Simulation summary

According to HSEsol, GeTiO4 (P312, No. 149) (-0.5% isotropic strain within the (0001) plane) has a theoretical band gap of 5.7 eV. At the GW (G0W0@PBE) level, ordered AlSb0.25As0.75 (P-43m, No. 215) shows a theoretical band gap of 1.3 eV. According to r²SCAN, ordered Ta0.4Nb0.6C (P-6m2, No. 187) (cell parameters taken from Ta2Nb3N5) has a theoretical band gap of 0.0 eV. According to r2SCANh, CdHgI4 (P-4m2) has a theoretical band gap of 2.4 eV. At the HSE06@PBE level, willemite-II Si3N4 (I-43d) shows a theoretical band gap of 5.6 eV. In the lab, Si3N4 (amorphous) shows a band gap of 5.0 eV (approximate value). At the GFN1-xTB (tight binding) level, WMoS2Se2 (Pm, No. 6) shows a theoretical band gap of 1.2 eV. In experiments on WMoS2Se2 (alloy, P63/mmc), the optical gap is 1.74 eV (nanostructure, UV-Vis absorbance). At the HSEsol level, GaBP2 (P-4m2, No. 115) shows a theoretical band gap of 1.0 eV. According to GGA-PBEsol, CoCuAl (P3m1, No. 156) (cell parameters taken from CoAgAl) has a theoretical band gap of 0.0 eV. At the r2SCAN+rVV10 level, Pb7Bi4Se13 (C2/m) (+1% uniaxial strain along [100], other dimensions held) shows a theoretical band gap of 0.7 eV. As measured, unstrained Pb7Bi4Se13 (monoclinic, C2/m) has a band gap of 0.29 eV. At the GGA-PBEsol level, NbAg (Pmma, No. 51) shows a theoretical band gap of 0.0 eV. At the HSE06@PBE level, ordered Hf0.5Zr0.5O2 (P-4m2, No. 115) (+3% strain along the [001] axis, no transverse cell relaxation) shows a theoretical band gap of 6.3 eV. At the GGA-PBE level, NiIn4 (Ccce, No. 68) (+1% isotropic strain within the (001) plane) shows a theoretical band gap of 0.0 eV. At the TPSS level, TiNiGeSi (Pm, No. 6) (+1% [100] uniaxial strain) shows a theoretical band gap of 0.0 eV. At the GGA-PBEsol level, Sr2Pd4As2SbP (P4mm) (+2.4% biaxial strain in the (100) plane, other dimensions held) shows a theoretical band gap of 0.0 eV. At the AM05 level, Na2TaNbO6 (R3, No. 146) (-0.75% isotropic strain within the (0001) plane) shows a theoretical band gap of 4.3 eV. According to rSCAN, Zr3Ta3Mo2Si4 (Amm2) (+3.6% shear strain between [100] and [001]) has a theoretical band gap of 0.0 eV. At the SCAN level, ZnGeO2 (Cmc21, No. 36) shows a theoretical band gap of 1.6 eV. According to GW (G0W0@PBE), ilmenite-type LiAsO3 has a theoretical band gap of 6.1 eV. According to HSE06@PBE, ordered Ge0.5Si0.5S2 (I-4, No. 82) (+2% isotropic strain within the (001) plane) has a theoretical band gap of 3.5 eV. According to GW (G0W0@PBE), FeAsS (P21/c) has a theoretical band gap of 1.0 eV. Measurements on it find a band gap of 0.78 eV. According to HSEsol, Al4PAs2Sb (R3m, No. 160) has a theoretical band gap of 1.0 eV. At the HSE06 level, TaI4 (P4/mcc) shows a theoretical band gap of 0.0 eV. At the GGA-PBEsol level, Sr2ZrTiO6 (I4/m) (at 6 GPa) shows a theoretical band gap of 2.8 eV. According to HSE06@PBE, Ba2PCl (R-3m, No. 166) has a theoretical band gap of 1.7 eV. At the HSE06@PBE level, In3BP4 (P-43m, No. 215) shows a theoretical band gap of 1.1 eV. According to GW (G0W0@PBEsol), ordered Ge0.25Si0.75O2 (C2, No. 5) (+1.6% isotropic strain within the (001) plane) has a theoretical band gap of 8.2 eV. At the HSE06@PBE level, ordered Ge1.5Si1.5N4 (R3, No. 146) (-0.75% [0001] uniaxial strain) shows a theoretical band gap of 4.6 eV. At the LAK level, GaIn2 (I4/mmm, No. 139) shows a theoretical band gap of 0.0 eV. At the PBE+D3(BJ) level, Ca4CI4 (I4/mmm, No. 139) (remark: doubtful: the gap is so narrow that the bands may be crossed or inverted) shows a theoretical band gap of 0.0 eV. According to rSCAN, rocksalt ScN has a theoretical band gap of 0.3 eV. In experiments on ScN (Fm-3m), the band gap is 0.9 eV. According to r²SCAN, TaO2 (Pa-3, No. 205) has a theoretical band gap of 0.0 eV. Experiment gives TaO2 (P42/mnm) a band gap of 0.3 eV (film, spectroscopic ellipsometry). According to rev-vdW-DF2, GaHg (P213) (on the lattice of AgHg) has a theoretical band gap of 0.0 eV.